Computed values

chalcopyrite AGS (#122), -1.6% biaxial strain in the (110) plane | PBEsol | mean atomic volume 21 A^3/atom; vs expt.: unstrained AgGaS2 (I-42d): volume 21.30 Å³/atom (diffraction)
Mg2Cd3S3Se2 (R3m) | SOGGA | hole conductivity effective mass (directional harmonic mean) 0.342 m_e
Ca2GeO4 (Ama2) | LDA | average electron effective mass 0.42 m_e
Hf3Ni4Zn2 (#12) | MACE-MPA-0 (machine-learned potential) | Voigt–Reuss–Hill shear modulus 38.24 GPa | Young's modulus E in the Hill approximation 103.8 GPa | Poisson's ratio (Hill) 0.358 | longitudinal sound velocity vl (polycrystalline) 3.973 km s⁻¹ | transverse acoustic velocity vT in polycrystalline form 1.868 km s⁻¹ | Debye temperature from elastic constants 252.9 K
Ti6GeSb (#200) | MACE-MPA-0 (machine-learned potential) | compression modulus 123 GPa
TaCoNiAl5 (#25) | PBEsol (remark: without LO-TO splitting) | highest optical phonon frequency at Γ 418 cm⁻¹
Cs2InCl5 (P4/mmm) | LDA | calculated band gap 2.9 eV
nitronium nitrate (nitric anhydride), at 2 GPa | MACE-MPA-0+D3(BJ) (machine-learned potential) | mean atomic volume 11 A^3/atom; vs expt.: N2O5 (P63/mmc) at ambient pressure: volume 11.89 Å³/atom (diffraction)
Rb2ZnGeSe4 (P42/mcm) | r2SCAN | average electron effective mass 0.55 m_e
lithium hexafluoroniobate (#148) | vdW-DF-cx (remark: doubtful: it relaxed to a cell whose proportions differ from the given one's by over 8%) | mean atomic volume 13 A^3/atom
MnFeCo20Pt2 (#38) | BEEF-vdW | average DOS within approximately ±0.4 eV of the Fermi level 1.067 states/eV per atom | degree of spin polarisation around EF -46.67 % | largest local magnetic moment (spin contribution) 2.709 μB
Sr2Ni2CP2 (#12) | r2SCAN | mass density 4.854 g/cc | mean NN distance 2.191 Å | a 11.17 Å | b-axis lattice constant 3.935 Å | c-axis length 7.029 Å | β angle of the conventional unit cell 125.7 degrees
AuInTeSe (#99) | PBEsol | formation enthalpy -0.2 eV/atom
lithium trichlorostannate (#1) | HSE06 | calculated band gap 3.9 eV
TaMnIr2 (Pmmm), -0.75% biaxial strain in the (001) plane | PBEsol (remark: not the ground state) | mean atomic volume 14 A^3/atom
HfH2Te2 (#12) | r2SCAN+D3(BJ) | formation enthalpy -0.6 eV/atom